According to r²SCAN, Sc₃HfCu₂ (No. 99) has a cell volume per atom of 19.3 Å3/atom.
At the PET-OMAD-S (machine-learned potential) level, the (11-20) surface of CdZn4S2Te3 (R3m) (8.3 Å film) shows a surface energy of 0.28 J m⁻².
At the MS1 level, an isolated sheet of UNI (No. 129) (1 ML) shows a total magnetic moment per atom of 0.67 μ_B/atom.
According to SOGGA11, Nb11ReAl4 (Immm) (close pair) (remark: doubtful: it includes the strain energy of another functional's geometry) has a pair interaction energy (negative = attractive) of -0.001 eV.
According to r2SCAN+D3(BJ), InGaAlTe3 (Cm) has an E_form of -0.43 eV/atom.
According to GGA-PBEsol, Ta₄Cu₃ (No. 191) has a near-Fermi-level density of states (DOS, window half-width ≈ 0.4 eV) of 0.793 states/eV per atom.
According to HSE, Heusler TiRu₂Si has a calculated VBM–CBM gap of 0.78 eV. When it is measured, the band gap is 0.24 eV (polycrystal).
At the HSE level, Sn substituting for P in skutterudite IrP3 (Im-3) (1 in 24) shows a substitution energy of 2.36 eV.
At the B3PW91 level, Mg₃CdSn₂O₈ (No. 44) shows a calculated largest gap near E_F of 4.023 eV and a calculated gap between the highest occupied and lowest unoccupied levels of 4.023 eV.
According to PET-MAD-S 1.6 (machine-learned potential), Cl_S (site 3 of 3) in Cd₃S₂Te (No. 43) (sublattice concentration 1/8) has a substitution energy of 0.17 eV.
According to HSE, Fe_Si in monoclinic Ba₂MgSi₂O₇ (sublattice concentration 1/8) has a unit-cell parameter a of 8.463 Å, a lattice constant b of 10.79 Å, a unit cell dimension c of 8.514 Å, a doped-site bond distance d_avg, averaged over the 4 nearest neighbours of 1.770 Å and a relative variation of the volume per atom of 0.977 %.
At the vdW-DF3-opt2 level, a (100)-oriented surface of Ga₅Ge (No. 65) (d_slab = 11.7 Å) (remark: doubtful) shows a near-Fermi-level density of states (DOS, window half-width ≈ 0.2 eV) of 0.419 states/eV per atom.
According to SCAN+rVV10, a (112̄0)-oriented surface of CsSrBr₃ (No. 161) (d_slab = 4.2 Å) has an ionisation energy of 6.47 eV.
At the r²SCAN level, a (100)-oriented surface of SrZnGa (No. 44) (d_slab = 6.9 Å) shows an average nearest-neighbor distance of 2.876 Å, a slab thickness d between the centres of the outermost atoms of 5.149 Å and a separation of the closest pair of atoms of 2.610 Å.
At the HSE level, the (001) surface of Ir8Rh2Co (C2/m) (11.6 Å film) (remark: doubtful) shows an E_vac − E_F of 4.83 eV.
At the GGA-PBEsol level, Cd2Sn2SeS2Te (P4mm) shows a near-Fermi-level density of states (DOS, window half-width ≈ 0.4 eV) of 0.193 states/eV per atom and an energy of mixing ΔE_mix (reference states: Cd₂Sn₂Se₃Te and Cd₂Sn₂S₃Te, both in space group P4mm) of 11.15 meV atom⁻¹.
At the HSE level, a (110) film of LaCN2F (about 13 Å thick (on the ordered crystal's own axes), with Cl for the outermost F) shows a calculated lowest direct bandgap of 4.381 eV.
According to SevenNet-0 (machine-learned potential), Ge_Al (7-fold site) in Mg₃Ag₂Al₇ (No. 166) (sublattice concentration 1/28) has a substitution energy of 0.22 eV.
At the MACE-MPA-0 (machine-learned potential) level, V_Se⁰ (site 2 of 2) in Na₂Al₂SSe₃ (No. 5) (vs. pure elements, 48 atoms/cell) shows a defect formation enthalpy ΔH_f of 2.90 eV.
According to HSEsol, LiBaP (No. 194) has a calculated lowest direct bandgap of 1.600 eV.
At the r2SCAN+rVV10 level, a neutral S interstitial in MgTl2SnS4 (I-42m) (32-atom cell, from the pure elements) shows a defect formation enthalpy ΔH_f of 1.15 eV.
According to GGA-PBEsol, Sn_Ni in InNiO₃ (No. 161) (sublattice concentration 1/8) (remark: doubtful) has a total spin moment per cell of 7.999 μ_B.
According to GGA-PBEsol, Au₃In₄Sb₂ (No. 71) has a lowest zone-center optical phonon frequency (negative if imaginary) of 26.89 1/cm.
According to GGA-PBEsol, Nb_V in Ti₂VMo₅ (No. 139) (sublattice concentration 1/4) has a substitution energy of -0.08 eV.